First-principles data

compound; symmetry; system; functional; computed E_gap [eV]; measured
TiZr₃Mo₂C₃; P3m1; -; HSE06; 0.00; -
Sr₂BN₂I; R3̄m; -; M05; 4.90; -
Cs₂H₂FCl₃; Fmm2; +1.2% uniaxial strain along [100]; HSE06; 6.10; -
Cd3Zn5S5Se3; P3m1; on the lattice of Mg3Zn5S5Se3; r2SCAN0; 3.30; -
Cs₄GaBr₅; I4; -; TASK; 5.50; -
Si4S7O; P1; -; HSE06; 3.61; -
Ag₂ZnPbTe₄; I4̄; -; r²SCAN; 0.00; -
BaMg₂O₃; Immm; at 8 GPa; HSE06; 4.73; -
Rh₃IrAl₄; P4/mmm; -; HSE06; 0.00; -
MgPbSSe; C2/m; -; HSE06; 1.47; -
Sr₂LaNbO₆; C2/m; -; HSE06; 4.71; -
BaMoN₂; P4/nmm; -; PBEsol+DMFT; 0.00; -
Y₃CuSi₂Al₃; P6̄2m; on the lattice of Y3CuGa2Al3; HSE06; 0.00; -
MgAgAl₄; C2/m; -; TASK; 0.00; -
LaRh; P2₁/m; -; HSE06; 0.00; -
ZrWSn₂Se₈; C2/m; -; HSE06; 0.00; -
NaY₂AgSe₄; P2/m; at 1 GPa; DD-r2SCANH; 2.81; -
TeSe₂; C2; -2% uniaxial strain along [010]; HSE06+D3; 1.56; -
2H-YCuO2; P63/mmc; at 10 GPa; AM05; 2.82; YCuO2 (phase not stated) at ambient pressure: optical gap 3.5 eV
SrMgSF₂; P4mm; -; mTASK; 5.94; -
β-indium monoselenide; -; +2% uniaxial strain along [1-100], other dimensions held; DD-r2SCANH; 1.46; unstrained InSe (P63/mmc): band gap 1.27 eV (300 K, optical absorption)
Na₄ZnAs₂; R3̄m; -; PBE0; 1.86; -
ordered InP₀.₅As₀.₂₅Sb₀.₂₅; P3m1; -; r2SCANh; 0.15; -
AuAg; Fd3̄m; -; HSE12; 0.00; -
Co₂AlSi; P4/mmm; -; HSE12s; 0.00; -
TiNbSe₄; P2/m; +2% biaxial strain in the (001) plane; HSE06+D3(BJ); 0.00; -
MgHfPtZn; F4̄3m; +0.75% biaxial strain in the (001) plane; HSE06; 0.00; -
HgZnSe2; Cm; at 4 GPa; r²SCAN; 0.51; -
TaRu₄Al₃; Pmmm; -; PBEsol; 0.00; -
PtSiS; Pca2₁; -; DD-r2SCANH; 1.78; -
Ti2Si; P63/mmc; -; HSE06; 0.00; -
K₂CdGeCl₆; R3; -; DD-r2SCANH; 4.30; -